DFT results

[PET-OMAD-S (machine-learned potential)] Pb3Zn3SSe5 [P3m1]: volume = 28.0 Å³ per atom
[MACE-MPA-0 (machine-learned potential)] BeZn2Se3 [Immm] (remark: without LO-TO splitting): top optical phonon = 245 cm⁻¹ [measured: BeZn2Se3 (alloy, F-43m): highest zone-centre phonon 466 cm⁻¹ (Raman backscattering)]